Task: estimate the PET-OMAD-S (machine-learned potential) result for Sc2PBi (P63/mmc) (+0.5% biaxial strain in the (11-20) plane).
Answer: E(ε) − E(0) 0.385 meV atom⁻¹ and mean biaxial stress (tension positive) 0.557 GPa

Task: estimate the HSE06 result for hcp Fe (P63/mmc) (-0.75% biaxial strain in the (11-20) plane) (remark: without LO-TO splitting).
Answer: highest Γ-point phonon frequency 357 cm⁻¹

Q: What does PET-OMat-S (machine-learned potential) give for ZrTiPd (Cmcm)?
A: The incompressibility is 122 GPa.

Task: estimate the PBEsol result for ScHfN2 (R-3m).
Answer: V/N 11.3 Å3/atom

Task: estimate the PBEsol result for Hf3ZrS2 (P-3m1).
Answer: incompressibility 141 GPa

Task: estimate the LDA result for CuSn2 (Pnnm).
Answer: DOS within ~0.2 eV of E_F 0.383 states/eV per atom

Task: estimate the r2SCAN result for ZnAlAsSe (R3m).
Answer: enthalpy of formation -0.74 eV atom⁻¹

Q: What does HSEsol give for CaPtGe (Imm2) (at 1.5 GPa)?
A: The DOS within ~0.2 eV of E_F is 0.295 states/eV per atom.

Q: What does LDA give for intermetallic LaNiCuGa (No. 160) (-1.5% uniaxial strain along [1-100])?
A: The DOS within ~0.2 eV of E_F is 0.697 states/eV per atom and the mean Fermi velocity ⟨v_F⟩ is 4.093 10⁵ m/s.

Q: What does PBEsol give for SrHfO3 (strontium hafnium oxide) (No. 148) (remark: doubtful)?
A: The lattice thermal conductivity κ_L along c at room temperature is 5.554 W/mK.
Measurements on SrHfO3 (Pnma) find a thermal conductivity of 5.2 W/(m K) (at 300 K).

Q: What does PBEsol give for intermetallic Co2FeAl (No. 225) (+1.5% uniaxial strain along [111], other dimensions held)?
A: The lowest Γ-point phonon frequency excluding acoustic modes (imaginary reported as negative) is 232.9 cm⁻¹.

Task: estimate the rVV10 result for Pb2Bi2STe4 (No. 160).
Answer: lowest Γ-point phonon frequency excluding acoustic modes (imaginary reported as negative) 17.77 cm⁻¹

Task: estimate the PBEsol result for Ti2NbW3N6 (titanium niobium tungsten nitride) (No. 146).
Answer: lowest Γ-point phonon frequency excluding acoustic modes (imaginary reported as negative) 141.4 cm⁻¹, e-ph resistivity at room temperature (I ∥ ab) 15.35 uOhm cm, ρ_ph(300 K) along c 33.18 uOhm cm, EPC constant λ 0.428 and electron mean free path (EMFP) at room temperature 7.155 nm

Task: estimate the rev-vdW-DF2 result for RbPBr6 (C2/m) (remark: without LO-TO splitting).
Answer: highest Γ-point phonon frequency 327 cm⁻¹

Task: estimate the PET-OMat-S (machine-learned potential) result for La2HfN (Immm).
Answer: V/N 25.8 Å3/atom

Q: What does LDA give for TiZrC (titanium zirconium carbide) (No. 156)?
A: The enthalpy of formation is -0.61 eV atom⁻¹.

Task: estimate the LDA result for TiSi (P4/mmm) (on the lattice of TiAl) (remark: without LO-TO splitting).
Answer: highest Γ-point phonon frequency 280 cm⁻¹

Q: What does PET-OMAD-S (machine-learned potential) give for InGa3Al2As6 (indium gallium aluminum arsenide) (No. 25)?
A: The V/N is 23.7 Å3/atom.

Q: What does optPBE-vdW give for rock-salt GaTe (No. 225) (+2.25% biaxial strain in the (001) plane, other dimensions held)?
A: The DOS within ~0.2 eV of E_F is 0.499 states/eV per atom, the mean Fermi velocity ⟨v_F⟩ is 9.259 10⁵ m/s, the E(ε) − E(0) is 7.146 meV atom⁻¹ and the mean biaxial stress (tension positive) is 1.893 GPa.

Task: estimate the SevenNet-0 (machine-learned potential) result for La2GaAl2Ge (lanthanum gallium aluminum germanide) (No. 187).
Answer: shear modulus (VRH average) 21.44 GPa, E_VRH 57.91 GPa, second-order elastic constant C11 106.1 GPa, second-order elastic constant C12 64.66 GPa, second-order elastic constant C13 47.22 GPa and second-order elastic constant C33 71.50 GPa

Task: estimate the HSE06+D3(BJ) result for Hf5S3Se5Te2 (P3m1) (+3% biaxial strain in the (0001) plane).
Answer: calculated min. direct gap 0.923 eV

Task: estimate the HISS result for MnGe2I6 (C2/m).
Answer: maximum site-projected spin moment 4.734 μB

Q: What does r2SCAN give for SrRhF6 (strontium rhodium fluoride) (No. 148) (remark: doubtful: two programs disagree under PBEsol)?
A: The V/N is 15.5 Å3/atom.

Q: What does PBEsol give for BaRhCoP2 (barium rhodium cobalt phosphide) (No. 119)?
A: The lowest Γ-point phonon frequency excluding acoustic modes (imaginary reported as negative) is 92.34 cm⁻¹.

Q: What does PBEsol on HSE06 bands + spin-orbit coupling give for ordered Ge0.25Si0.75 (No. 187) (-2% biaxial strain in the (0001) plane) (remark: doubtful)?
A: The hole mobility at room temperature averaged over x, y and z is 3733 cm2/V·s and the average hole mobility in the strained plane at room temperature is 4874 cm2/V·s.

Q: What does PET-OMAD-S+D3(BJ) (machine-learned potential) give for 2H-SnS2 (P-3m1) (+0.8% uniaxial strain along [11-20])?
A: The lowest Γ-point phonon frequency excluding acoustic modes (imaginary reported as negative) is 207.8 cm⁻¹, the isotropic average of the lattice thermal conductivity tensor at room temperature is 9.859 W/mK, the lattice thermal conductivity κ_⊥ (normal to c) at room temperature is 13.40 W/mK, the lattice thermal conductivity κ_L along c at room temperature is 2.770 W/mK and the direction-averaged lattice contribution to the thermal conductivity at room temperature with every element isotopically pure is 10.13 W/mK.
In experiments on SnS2 (P-3m1), the thermal conductivity is 3.45 W/(m K) (nanostructure, 16 nm, in the basal plane, 295 K, microfabricated thermoelectric measurement platform).

Q: What does MS-B86bl give for intermetallic Mn3Fe5 (No. 155) (remark: doubtful: it relaxed to a cell whose proportions differ from the given one's by over 8%)?
A: The V/N is 11.3 Å3/atom.

Q: What does PBEsol give for Ti3AlCN MAX phase (No. 164)?
A: The intrinsic resistivity at 300 K is 38.9 uOhm cm.
Measurements on Ti3AlCN (312 MAX phase, P63/mmc) find a resistivity of 40 μΩ cm (300 K).

Task: estimate the rev-vdW-DF2 result for CoPdGe2Si2 (R-3m).
Answer: V/N 15.5 Å3/atom

Task: estimate the PET-OMat-S (machine-learned potential) result for Zn3Ga2O6 (zinc gallium oxide) (No. 160).
Answer: V/N 11.6 Å3/atom

Task: estimate the revTPSS result for Cd2HgS2Te (No. 44) (-1.5% biaxial strain in the (010) plane).
Answer: calculated electronic band gap 0.18 eV

Task: estimate the r2SCAN result for CaSnS3 (calcium tin sulfide) (No. 62) (remark: without LO-TO splitting).
Answer: highest Γ-point phonon frequency 331 cm⁻¹